Computed values

We ran r²SCAN on Hf4ZrNi5 (P4/mmm) (remark: doubtful) and found that its electronic density of states near the Fermi level (within about 0.2 eV) is 0.846 states/eV per atom.
We ran mTASK on CoPtNi₂Si₄ (I4mm) (-2.4% biaxial strain parallel to (001)) and found that its electronic density of states near the Fermi level (within about 0.2 eV) is 0.251 states/eV per atom.
When Pd₃Ge₄ (C2/m) is calculated with mTASK, the electronic density of states near the Fermi level (within about 0.2 eV) is 0.295 states/eV per atom.
When TiPt₂S₂Se₄ (P3̄m1) is calculated with DFT-LDA, the electronic density of states near the Fermi level (within about 0.2 eV) is 0.259 states/eV per atom.
We ran HISS on HfTaSeTe₃ (Pm) (+2% biaxial strain parallel to (001)) and found that its electronic density of states near the Fermi level (within about 0.2 eV) is 0.338 states/eV per atom.
We ran GGA-PBEsol on FeCo₂Al (P4/mmm) and found that its electronic density of states near the Fermi level (within about 0.2 eV) is 0.417 states/eV per atom, its average vF is 3.868 10⁵ m/s, its spin polarisation of the electronic states near the Fermi level is 13.73 %, its largest atomic spin magnetic moment is 2.679 μ_B, its magnetocrystalline anisotropy energy (MAE, easy axis positive) is -0.050 meV/atom and its Ku is -0.719 MJ/m³. As measured, CoFe0.5Al0.5 (Pm-3m) has an ordered moment of 2.68 μB (film, 10 nm, for Fe, 300 K, XMCD sum rules).
When Hf₆TlGaN (F4̄3m) is calculated with DFT-LDA, the electronic density of states near the Fermi level (within about 0.2 eV) is 0.870 states/eV per atom.
We ran BLYP on Ni₄AgCu (Amm2) and found that its electronic density of states near the Fermi level (within about 0.2 eV) is 1.466 states/eV per atom, its spin polarisation of the electronic states near the Fermi level is -71.14 % and its largest atomic spin magnetic moment is 0.460 μ_B.
We ran HSE on SnPbAs₂ (R3m) (+2.4% shear deformation between [112̄0] and [11̄00]) and found that its electronic density of states near the Fermi level (within about 0.2 eV) is 0.383 states/eV per atom and its average vF is 8.377 10⁵ m/s.
We ran rev-vdW-DF2 on Re3S4Se2 (P3m1) and found that its electronic density of states near the Fermi level (within about 0.2 eV) is 0.963 states/eV per atom.
We ran GGA-PBEsol on RbKO₆ (C2/m) and found that its electronic density of states near the Fermi level (within about 0.2 eV) is 1.546 states/eV per atom.
When Y2Au3Si (Pmm2) (+1% biaxial strain in the (100) plane) is calculated with r²SCAN, the electronic density of states near the Fermi level (within about 0.2 eV) is 0.418 states/eV per atom and the average in-plane normal stress (+ tensile, − compressive) is 2.574 GPa.
We ran GGA-PBEsol on Be₂SnPbAs₄ (I4̄) (at a pressure of 2 GPa) and found that its electronic density of states near the Fermi level (within about 0.2 eV) is 0.030 states/eV per atom.
We ran optPBE-vdW on Pt₃Cu₄ (R3m) and found that its electronic density of states near the Fermi level (within about 0.2 eV) is 0.495 states/eV per atom.
When FeCo4Cu3 (Pmmm) is calculated with PBEsol+SOC, the electronic density of states near the Fermi level (within about 0.2 eV) is 0.984 states/eV per atom, the largest atomic spin magnetic moment is 2.579 μ_B and the magnitude of the largest atomic orbital magnetic moment is 0.094 μ_B.
When TiMnIrCu (P4₂/mmc) is calculated with r²SCAN (remark: doubtful), the electronic density of states near the Fermi level (within about 0.2 eV) is 0.416 states/eV per atom, the spin polarisation of the electronic states near the Fermi level is -77.80 %, the G_Hill is 77.68 GPa, the Young's modulus (Voigt–Reuss–Hill average) is 202.8 GPa, the second-order elastic constant C11 is 239.8 GPa and the second-order elastic constant C12 is 98.80 GPa.
We ran r²SCAN on CrB-type VB (Cmcm) (-0.75% uniaxial strain along [100]) and found that its electronic density of states near the Fermi level (within about 0.2 eV) is 0.288 states/eV per atom, its average vF is 4.198 10⁵ m/s, its E_strain is 0.784 meV/atom and its uniaxial stress σ (positive in tension) is -3.651 GPa.
We ran r²SCAN+SOC on Ca₂Pt₂In (C2/c) (+1.5% biaxial strain parallel to (100)) and found that its electronic density of states near the Fermi level (within about 0.2 eV) is 0.343 states/eV per atom.
We ran HISS on BaAu2Ge (P63/mmc) and found that its electronic density of states near the Fermi level (within about 0.2 eV) is 0.311 states/eV per atom.
When CoSnO3 (R-3) (-3% uniaxial strain along [0001]) is calculated with DFT-LDA, the electronic density of states near the Fermi level (within about 0.2 eV) is 0.904 states/eV per atom, the spin polarisation of the electronic states near the Fermi level is -99.71 % and the largest atomic spin magnetic moment is 2.540 μ_B.
We ran SOGGA on Hf₂TiSe₆ (C2/m) and found that its electronic density of states near the Fermi level (within about 0.2 eV) is 0.140 states/eV per atom.
When V₆GePb (Pm3̄) (at a pressure of 6 GPa) is calculated with optB88-vdW, the electronic density of states near the Fermi level (within about 0.2 eV) is 1.528 states/eV per atom.
We ran GGA-PBEsol on LiMgIr₄Sn₄ (Pmm2) ((001)-plane biaxial strain: +1.5%, cell clamped out of plane) and found that its electronic density of states near the Fermi level (within about 0.2 eV) is 0.445 states/eV per atom and its average in-plane normal stress (+ tensile, − compressive) is 4.240 GPa.
We ran r²SCAN on Co₈Ag (I4/mmm) and found that its electronic density of states near the Fermi level (within about 0.2 eV) is 0.656 states/eV per atom, its spin polarisation of the electronic states near the Fermi level is -61.55 % and its largest atomic spin magnetic moment is 1.854 μ_B.
When ZnPbSn₄N₂ (P6̄m2) is calculated with rVV10, the electronic density of states near the Fermi level (within about 0.2 eV) is 0.343 states/eV per atom.
When Co₃Al₄ (I4/mmm) ((001)-plane biaxial strain: +1.5%, cell clamped out of plane) is calculated with GGA-PBEsol, the electronic density of states near the Fermi level (within about 0.2 eV) is 0.664 states/eV per atom, the spin polarisation of the electronic states near the Fermi level is -31.15 %, the largest atomic spin magnetic moment is 1.001 μ_B, the E_strain is 5.392 meV/atom and the average in-plane normal stress (+ tensile, − compressive) is 4.694 GPa.
We ran GGA-PBEsol on La5P4Sb (Immm) (on the lattice of La5As4Sb) and found that its electronic density of states near the Fermi level (within about 0.2 eV) is 0.141 states/eV per atom.
We ran WC on HfNiGe₂ (Pmn2₁) (-3% biaxial strain parallel to (100)) and found that its electronic density of states near the Fermi level (within about 0.2 eV) is 0.384 states/eV per atom.
When Ge₅Si₄C (Imm2) ((001)-plane biaxial strain: +3%, cell clamped out of plane) is calculated with r²SCAN, the electronic density of states near the Fermi level (within about 0.2 eV) is 0.038 states/eV per atom, the E_strain is 21.80 meV/atom and the average in-plane normal stress (+ tensile, − compressive) is 5.793 GPa.
We ran OFR2 on Ba₂CuCl₆ (I4/mmm) and found that its electronic density of states near the Fermi level (within about 0.2 eV) is 0.330 states/eV per atom.
When Ge₂SiC (R3m) is calculated with WC, the electronic density of states near the Fermi level (within about 0.2 eV) is 0.195 states/eV per atom.
We ran HSE on MgPd6Ga (P4/mmm) and found that its electronic density of states near the Fermi level (within about 0.2 eV) is 0.598 states/eV per atom, its second-order elastic constant C11 is 143.2 GPa, its second-order elastic constant C12 is 156.4 GPa, its second-order elastic constant C13 is 139.2 GPa, its second-order elastic constant C33 is 163.1 GPa and its second-order elastic constant C44 is 69.35 GPa.